DFT results

HSE06 predicts that NbPd5Zn in P4/mmm, #123 (remark: without LO-TO splitting) has a highest zone-center phonon of 246 cm⁻¹.
HSE06+D3 gives beryllium selenide in P-3m1, #164 a lattice constant a of 3.619 Å, a lattice constant c of 6.485 Å, a density of 3.973 g/cm³ and a mean distance to the nearest neighbour of 2.214 Å. In experiments on BeSe (zincblende, F-43m), the density is 4.32 g/cm³ (calculated (X-ray) density).
r2SCAN gives Ga3BNP3 in Cm, #8 a volume of 15.8 Å³ per atom.
PBEsol gives BaAg4As2 in R-3m, #166 a formation energy of -0.34 eV per atom.
r2SCAN+D3(BJ) gives vanadium disulfide in R-3m, #166 ((0001) in-plane biaxial strain of -1.6%) a strain normal to the (0001) plane of 1.347 %.
r2SCAN predicts that MgMoN2 in P63/mmc (+0.8% uniaxial strain along [11-20]) has a mean transverse strain of -0.154 %.
r2SCAN gives TaMo in Fd-3m a volume of 16.7 Å³ per atom.
PBEsol predicts that WV2Ru5 in Fmm2, #42 has a lowest optical phonon at the zone centre (negative if imaginary) of 81.94 cm⁻¹, an electron-phonon coupling constant λ of 0.795 and an electrons' mean free path at 300 K of 2.560 nm.
HSE06 gives Ni4Zn3Al in I4/mmm, #139 (under 5 GPa pressure) a lowest optical phonon at the zone centre (negative if imaginary) of 166.8 cm⁻¹.
HSE06 gives VPd2 in Immm, #71 (under uniaxial strain of -0.8% in the [001] direction) (remark: without LO-TO splitting) a highest zone-center phonon of 231 cm⁻¹.
r2SCAN+SOC predicts that hexagonal GST-147 in P-3m1, #164 (under uniaxial strain of +0.75% in the [11-20] direction) (remark: doubtful: the gap is so narrow that the bands may be crossed or inverted) has a calculated band gap of 0.02 eV. When GeSb4Te7 (amorphous) is measured, the optical gap is 0.5 eV (film, optical transmission).
r2SCAN+D3(BJ) predicts that ordered BiTa0.5Nb0.5O4 in P2, #3 (remark: doubtful: it includes the strain energy of another functional's geometry) has a formation energy of -2.37 eV per atom.
r2SCAN+D4 predicts that copper indium diselenide in I-42m, #121 has an electron effective mass of 0.26 electron masses. As measured, CuInSe2 (I-42d) has an electron mass of 0.09 m_e (n-type).
PET-MAD-S 1.6 (machine-learned potential) predicts that ferroelectric orthorhombic hafnium oxide (under uniaxial strain of -2% in the [010] direction) has a volume of 11.0 Å³ per atom. In the lab, unstrained HfO2 (P21/c) shows a volume of 11.53 Å³/atom (diffraction).
rev-vdW-DF2 gives HfSn2O6 in P-31m, #162 (under uniaxial strain of +2.4% in the [0001] direction) (remark: without LO-TO splitting) a highest zone-center phonon of 700 cm⁻¹.
M06-2X gives PdSe2Br6 in P-1 a calculated smallest direct gap of 5.006 eV.
HSE06 gives pyrite FeS2 in Pa-3 (at 10 GPa) a calculated band gap of 2.14 eV.
HISS predicts that AgAuN4Te2 in P-1, #2 (under uniaxial strain of +1.5% in the [010] direction) has a calculated smallest direct gap of 1.250 eV.
r2SCAN gives Y2Rh2In in Immm a density of states within about 0.2 eV of the Fermi level of 0.582 states/eV per atom.
WC gives lead hafnate in P21/m, #11 (remark: doubtful: it includes the strain energy of another functional's geometry) a formation energy of -2.60 eV per atom.
HSEsol predicts that Ba2Cu2In in Immm, #71 has a volume of 28.9 Å³ per atom.
TASK gives AgCuIn2Se4 in I-42m an electron effective mass of 0.08 electron masses.
SevenNet-l3i5 (machine-learned potential) gives CoPt2Pd2 in I4mm, #107 an elastic constant C44 of 76.42 GPa, a Poisson's ratio (Hill average) of 0.357, a longitudinal speed of sound in a polycrystal of 4.242 km/s, a transverse speed of sound in a polycrystal of 2.000 km/s and an elastic Debye temperature of 273.8 K.
MACE-MPA-0 (machine-learned potential) predicts that WGa in Cmcm, #63 has a volume of 15.5 Å³ per atom.
PBEsol predicts that Na4ZnAs2 in R-3m, #166 has a formation energy of -0.38 eV per atom.
PBEsol+DMFT predicts that ScIrCoIn in F-43m, #216 has a largest lasting moment of a d shell in the paramagnet of 0.315 μB, a largest instantaneous moment of a d shell of 1.462 μB and a mass enhancement of the quasiparticles of 1.621.
HSE06 predicts that YFe2Ga2C in P4/mmm, #123 (+3% biaxial (001) strain at constant perpendicular cell length) has a calculated band gap of 0.00 eV.
LDA gives Co3Ni2 in C2/m, #12 (remark: doubtful: it includes the strain energy of another functional's geometry) a formation energy of 0.03 eV per atom.
r2SCAN predicts that silica in Pna21, #33 has a lowest optical phonon at the zone centre (negative if imaginary) of 101.2 cm⁻¹, a mean lattice thermal conductivity at 300 K of 7.890 W/(m K) and a mean lattice thermal conductivity at 300 K with a single isotope of each element of 7.903 W/(m K). When SiO2 (amorphous, fused quartz) is measured, the thermal conductivity is 1.38 W/(m K) (300 K).
PBEsol predicts that trigonal barium disilicide (under uniaxial strain of -2.4% in the [0001] direction) (remark: without LO-TO splitting) has a highest zone-center phonon of 411 cm⁻¹. When BaSi2 (orthorhombic, Pnma) is measured, the highest zone-centre phonon is 486 cm⁻¹ (film, Raman microscopy).
HSE06 predicts that AgCuGa4 in P4/mmm has a volume of 17.9 Å³ per atom.
PBEsol gives VPt2 in Cmcm, #63 a volume of 14.2 Å³ per atom. When VPt2 (Immm) is measured, the volume is 14.39 Å³/atom (diffraction).